{"compound": "NaCl-type ScP(001)", "system": "d_slab = 10.6 Å", "method": "DFT (LDA)", "average DOS within approximately ±0.2 eV of the Fermi level [states/eV per atom]": 0.141}
{"compound": "Cd3ZnCl8", "space_group": "#12", "system": "ultrathin sheet, 1 layer thick", "method": "MACE-MPA-0+D3(BJ) (machine-learned potential)", "cleavage energy [J/m²]": 0.20}
{"compound": "Ga4PAs3", "space_group": "#160", "system": "Te incorporated on the As sublattice (Te_{As}) (site 1 of 3), 16.7% Te doping", "measured": "Ga4PAs3 (alloy, F-43m): band gap = 1.72 eV (film, photoluminescence)", "method": "DFT-PBE", "theoretical largest spacing between adjacent energy levels near the Fermi level [eV]": 0.398, "theoretical E_LUMO − E_HOMO [eV]": 0.000}
{"compound": "Al3As2Sb(11-20)", "space_group": "#156", "system": "d_slab = 8.3 Å", "method": "r2SCAN+rVV10", "remark": "doubtful: it includes the strain energy of another functional's geometry", "surface energy γ [J/m²]": 0.81}
{"compound": "ZrS2", "space_group": "P-3m1", "system": "sheet, 1 layer", "method": "DFT (LDA)", "conduction band minimum below the vacuum level [eV]": 5.54}
{"compound": "hexagonal FeTe(11-20)", "system": "d_slab = 6.0 Å", "method": "DFT-PBEsol", "mean nearest-neighbor separation [angstrom]": 2.509, "slab thickness between the outermost nuclei [angstrom]": 4.149, "shortest interatomic distance d_min [angstrom]": 2.482}
{"compound": "Mg6SeSTe4", "space_group": "Cm", "method": "PET-OMat-S (machine-learned potential)", "polycrystalline shear wave velocity [km s⁻¹]": 2.731, "elastic Debye temperature θD [K]": 311.5}
{"compound": "TiCrCl6", "space_group": "C2", "system": "sheet, 1 layer", "method": "DFT (LDA)", "theoretical band gap [eV]": 0.00}
{"compound": "Ti4HfCN4", "space_group": "R3m", "method": "DFT-r2SCAN", "average DOS within approximately ±0.4 eV of the Fermi level [states/eV per atom]": 0.368}
{"compound": "HfZrN", "space_group": "#31", "system": "neutral missing Zr atom (v_{Zr}), 24 atoms per supercell", "method": "DFT-r2SCAN", "avg. 1NN radial relaxation around the defect (+ outward, − inward) [angstrom]": 0.055, "greatest distance moved by any host atom [angstrom]": 0.129}
{"compound": "Sc3AlN4", "space_group": "I4/mmm", "system": "neutral Sc-on-Al antisite, 32-atom cell, from the pure elements", "method": "MACE-MPA-0 (machine-learned potential)", "formation enthalpy [eV]": -2.07}
{"compound": "ZrTi2NbB8", "space_group": "#65", "method": "DFT-r2SCAN", "mean atomic volume [A^3/atom]": 9.2}